Simulation summary

Nb2Ta4C5 (C2/m)
functional: r2SCAN
formation energy: -0.71 eV per atom

NH4CoPO4·6H2O (Pmn2_1)
functional: r2SCAN+U+rVV10
remark: the magnetic order is undecided
largest atomic moment: 2.64 μB
magnetisation: 0.15 T
lead of parallel spins over the best other order: 0.0 meV per magnetic atom

LaPd3S4 (Pm-3n)
functional: PBEsol+DMFT at 600 K with a fixed double counting, paramagnetic
paramagnet's gap by DMFT: 0.0 eV
mass enhancement by DMFT: 1.12
electronic heat capacity coefficient γ by DMFT, per formula unit: 10.0 mJ/(mol K²)
largest instantaneous local moment along one axis by DMFT: 0.83 μB
paramagnet's largest lasting local moment along one axis by DMFT: 0.10 μB

SrS3 (Aea2)
functional: HSE06
net magnetic moment: 0.00 μB per atom

SiSe2 (Ibam)
functional: r2SCAN
density: 3.37 g/cm³
energy above competing phases: 9 meV/atom
cohesive energy: 3.76 eV/atom
expt.: density 3.65 g/cm³; SiSe2 (phase not stated): cohesive energy 3.61 eV per atom (heats of formation)

BaMg2O3 (P-3m1)
functional: r2SCAN
net magnetic moment: 0.00 μB per atom

CuCaO2 (P4/mmm)
functional: PBEsol+DMFT at 600 K, paramagnetic
mass enhancement by DMFT: 2.09
electronic heat capacity coefficient γ by DMFT, per formula unit: 3.9 mJ/(mol K²)
instantaneous local moment by DMFT: 0.792 μB
lasting local moment by DMFT: 0.24 μB
paramagnet's gap by DMFT: 0.0 eV
expt.: band gap 1.5 eV

SnInF3 (11-2) surface (Cm)
functional: r2SCAN+rVV10
surface energy: 0.23 J/m²

Al2BeS4 (I-42m)
functional: HSE06
theoretical band gap: 4.00 eV

spinel In5AgS8
functional: r2SCAN
shear modulus: 22 GPa
Young's modulus: 60.6 GPa

V4CaO6 (Cmcm)
functional: HSE06
volume: 10.4 Å³ per atom

LaAsTe (Pnma)
functional: r2SCANh
formation energy: -1.56 eV per atom

TlYS2 (R-3m), (0001) surface
functional: r2SCAN+rVV10
surface energy: 0.32 J/m²

ordered Sr0.5Ca0.5O (P4/mmm)
functional: AFQMC on cohesion (with the RPA's size correction)
cohesive energy by AFQMC: 5.307 eV per atom
share of the cohesive energy that comes from correlation: 35 %

In3Ir2Sc3 (21-30) surface (P-62m)
functional: r2SCAN
surface energy: 1.39 J/m²

Ni2V4O9 (Cc)
functional: r2SCAN+U+rVV10
density: 5.26 g/cm³
energy above competing phases: 25 meV/atom

Ag3SbTe3 (R-3)
functional: r2SCAN+rVV10
density: 7.24 g/cm³
energy above competing phases: 36 meV/atom
cohesive energy: 2.89 eV/atom

Th3Cr2N6 (101) surface (I4/mmm)
functional: r2SCAN
surface energy: 1.39 J/m²

Sn4RuMg (I4/mcm)
functional: r2SCAN+rVV10
volume: 21.4 Å³ per atom
expt.: volume 21.21 Å³/atom (diffraction)

ordered CuIn0.5Al0.5S2 (I-4)
functional: HSE06
bulk modulus in HSE06: 73.5 GPa
shear modulus in HSE06: 31 GPa
Young's modulus in HSE06: 81 GPa

Ba6Y2Ga4O15 (P2/c)
functional: r2SCAN
density: 5.75 g/cm³
energy above competing phases: -14 meV/atom
cohesive energy: 5.64 eV/atom

trirutile WV2O6
functional: r2SCAN+rVV10
net magnetic moment: 0.00 μB per atom

ThFeAl (Imma)
functional: r2SCAN
density: 8.93 g/cm³
energy above competing phases: 61 meV/atom
cohesive energy: 4.93 eV/atom
states at Fermi level: 0.64 per eV per atom

chalcopyrite SnMgAs2
functional: r2SCAN+rVV10
shear modulus: 25 GPa
Young's modulus: 64 GPa